Calculated properties

At the PET-OMAD-S (machine-learned potential) level, CdHgSTe (R3m) shows a V/N of 30 A^3/atom.
According to PBEsol, HfZrTa2Nb2V2C8 (R3m) has a V/N of 11 A^3/atom.
According to rigid-ion Morse (force field), TiSi2O6 (C2/c) has a V/N of 12 A^3/atom.
At the PBE level, cubic ZnIn2S4 (Fd-3m) shows a V/N of 22 A^3/atom. As measured, it has a volume of 21.21 Å³/atom (diffraction).
At the SevenNet-0 (machine-learned potential) level, Ge2N2O (No. 36) shows a V/N of 14 A^3/atom. Measurements on it find a volume of 13.68 Å³/atom (diffraction).
At the SevenNet-l3i5 (machine-learned potential) level, Fe3Ni5B4 (No. 6) shows a V/N of 9 A^3/atom.
According to r2SCAN, Ru2AlGe (P4/mmm) has a V/N of 13 A^3/atom.
At the PBEsol level, B2 CoAl shows a V/N of 11 A^3/atom.
According to PBEsol, ordered Sc0.75In0.25N (No. 12) has a V/N of 12 A^3/atom.
At the PBE+D3(BJ) level, Si2CO2 (No. 119) shows a V/N of 11 A^3/atom.
According to MACE-MPA-0 (machine-learned potential), YFe2B2 (No. 139) has a V/N of 12 A^3/atom.
At the PBE level, L12 Pd3Pb shows a V/N of 18 A^3/atom. Experiment gives it a volume of 16.16 Å³/atom (diffraction).